- LaB6 in Pm-3m, (110) surface, 5.8 Å film: AM05 work function Φ 4.77 eV [measured: work function = 2.5 eV (single crystal, (110) face)]
- Ac in Fm-3m, (110) surface, 7.8 Å film: r²SCAN work function Φ 2.71 eV
- Ni$_{3}$Pt, (111) film, ≈8 Å thick, Pt → Al substitution at the outermost Pt sites: PBE work function Φ 4.98 eV
- Hf$_{4}$Se$_{4}$Te$_{3}$S in No. 156, sheet, 2L: optB88-vdW (remark: doubtful) work function Φ 5.14 eV
- ordered W$_{0.5}$Mo$_{0.5}$(010) slab in No. 65, t$_{film}$ = 6.7 Å: vdW-DF work function Φ 4.49 eV
- gamma-titanium aluminide(101) slab, t$_{film}$ = 4.6 Å: LDA work function Φ 4.53 eV
- Nb$_{2}$S$_{5}$(010) slab in No. 59, t$_{film}$ = 22.6 Å: PBE work function Φ 5.40 eV
- Fe3Si in Fm-3m, (110) surface, 7.8 Å film: PBEsol work function Φ 4.91 eV
- epsilon-SnCu$_{3}$(100) slab in No. 59, t$_{film}$ = 8.5 Å: PBE work function Φ 4.54 eV
- B1 indium phosphide(001) slab, t$_{film}$ = 10.9 Å: r²SCAN work function Φ 4.77 eV [measured: InP (zincblende, F-43m): work function = 4.65 eV]
- vanadium diselenide in No. 164, sheet, 2L: PBE+D3(BJ) (remark: not the ground state) work function Φ 5.00 eV [measured: VSe2 (P-3m1): work function = 5 eV (film, 1 layer, 300 K, synchrotron photoemission)]
- Li2AuNiO4 in I-4m2, (100) surface, 6.5 Å film: PBE work function Φ 4.82 eV
- SnAuCu(001) slab in No. 139, t$_{film}$ = 19.4 Å: LDA work function Φ 4.82 eV
- AuS in P63mc, (10-10) surface, 9.9 Å film: PBEsol work function Φ 5.65 eV
- bcc tantalum(110) slab, t$_{film}$ = 11.6 Å: PBEsol work function Φ 4.84 eV [measured: work function = 4.8 eV (single crystal, (110) face, linear temperature fit extrapolated to 0 K, thermionic emission)]
- TiCo3, (111) film, about 8 Å thick, with Al for the outermost Co: r²SCAN work function Φ 4.09 eV
- CoMn(11$\bar{2}$0) slab in No. 187, t$_{film}$ = 6.1 Å: PBEsol (remark: doubtful) work function Φ 4.53 eV
- Sn$_{4}$As$_{3}$(10$\bar{1}$1) slab in No. 166, t$_{film}$ = 10.6 Å: PBEsol work function Φ 4.50 eV
- ZnIn2S4, sheet: PBE+D3 (remark: doubtful) work function Φ 6.44 eV
- ZrTiCN(110) slab in No. 123, t$_{film}$ = 6.7 Å: PBEsol work function Φ 3.12 eV
- NbTa$_{2}$Ge$_{4}$Si$_{2}$(001) slab in No. 21, t$_{film}$ = 20.0 Å: r²SCAN work function Φ 4.41 eV
- ScYN$_{2}$(110) slab in No. 123, t$_{film}$ = 9.4 Å: PBEsol work function Φ 3.18 eV
- osmium diselenide(010) slab in No. 58, t$_{film}$ = 8.9 Å: PW91 work function Φ 4.89 eV
- face-centered cubic aluminum(111) slab, t$_{film}$ = 18.7 Å: PBE work function Φ 4.08 eV [measured: work function = 4.3 eV (single crystal, (111) face)]